Calculated properties

Measurements on SbSeI (Pnma) find a = 8.708, b = 4.131, c = 10.422 Å (on the paper's own axes) and a density of 5.88 g/cm³ (298 K, X-ray). When antimony selenide iodide (space group Pnma, #62) is calculated with PBE+D3(BJ), the lattice parameter along the a axis is 8.628 angstrom, the lattice constant b is 4.110 angstrom, the lattice parameter c is 10.39 angstrom, the ρ is 5.907 g/cm3, the mean nearest-neighbour distance is 2.819 angstrom and the minimum first-shell distance around I is 3.153 angstrom.
We ran LAK on LaYAl₂O₆ (space group R32, #155) (under biaxial strain of -0.5% in the (0001) plane) and found that its calculated minimum direct energy gap is 5.225 eV.